First-principles data

CoPt₂Ni₉ (P4/mmm) (-0.8% axial strain in the [100] direction) was studied in DFT (r2SCAN), where its net spin moment equals 0.8 μB/atom.
Within DFT (r2SCAN), Pb₂FeTaO₆ (Pmm2) (uniaxial strain ∥ [001]: +2%, transverse dimensions constant) (remark: not the ground state) is found to have a net spin moment of 0.5 μB/atom.
Within DFT (LDA), Mn2CoGe (F-43m) is found to have a net spin moment of 0.7 μB/atom. When Mn2CoGe (F-43m) is measured, the saturation moment per atom is 0.7475 μB (polycrystal, 5 K, SQUID).
PbFeC₂O₆ (R3̄m) was studied in LAK, where its net spin moment equals 0.4 μB/atom.
Within MVS, VZrPt₂S₈ (P3m1) (P = 0.5 GPa) is found to have a net spin moment of 0.1 μB/atom.
Within AM05, TiCo₄Ge₃ (I4/mmm) is found to have a net spin moment of 0.3 μB/atom.
CrB₂ (Cmmm) (↑↑↓↓ spin order) was studied in MGGAC, where its net spin moment equals 0.0 μB/atom.
Pb3FeNb2O9 (P-3m1) was studied in DFT (r2SCAN), where its net spin moment equals 0.3 μB/atom.